## copper silver bromide Cu₃AgBr₄ (space group P4̄3m, no. 215)
LDA results
formation energy: -0.41 eV/atom

## Sn₂GeSiO₈ (space group Pmmm, no. 47)
PBE results
electron effective mass: 0.20 m_e

## scandium bismuth iron oxide ScBi₂FeO₆ (space group R3, no. 146), +1.5% uniaxial strain along [0001]
PBEsol results
remark: not the ground state; without LO-TO splitting
highest zone-center phonon: 630 cm-1

## aluminum indium gallium nitride AlIn₂Ga₃N₆ (space group Cm, no. 8), +1% uniaxial strain along [100]
HSE06@PBE results
calculated band gap: 2.02 eV

## LaScB₄C₄ (space group P4/m, no. 83)
PBEsol results
density of states within about 0.2 eV of the Fermi level: 0.200 states/eV per atom

## hafnium titanium selenide HfTiSe₄ (space group P3̄m1, no. 164)
PBE+D3(BJ) results
bulk modulus: 39 GPa

## zirconium selenide ZrSe₂ (space group P2₁/c, no. 14)
rVV10 results
calculated band gap: 0.40 eV
observed: ZrSe2 (P-3m1): band gap 1.18 eV

## gallium indium oxide Ga₃InO₆ (space group Cm, no. 8)
PBE results
volume: 11.8 Å³/atom

## niobium titanium vanadium oxide Nb₂TiVO₈ (space group Cm, no. 8), +1.5% uniaxial strain along [010]
PBEsol results
largest spin moment on one atom: 1.598 μB
energy relative to the unstrained cell: 2.195 meV/atom
uniaxial stress, positive in tension: 3.045 GPa

## Ga₃PAs₂ (space group P3m1, no. 156)
LDA results
shear modulus (Hill average): 49.10 GPa
Young's modulus (Hill average): 121.9 GPa
elastic constant C11: 152.0 GPa
elastic constant C12: 45.87 GPa
elastic constant C13: 36.95 GPa

## lead mercury sulfide Pb₃HgS₄ (space group R3̄m, no. 166)
LDA results
calculated band gap: 0.46 eV

## BaAg2SnS4 (space group I222), +6.75% shear strain between [100] and [010]
revPBE results
hole mass (harmonic mean over directions): 0.514 m_e
energy relative to the unstrained cell: 5.678 meV/atom
shear stress: 0.935 GPa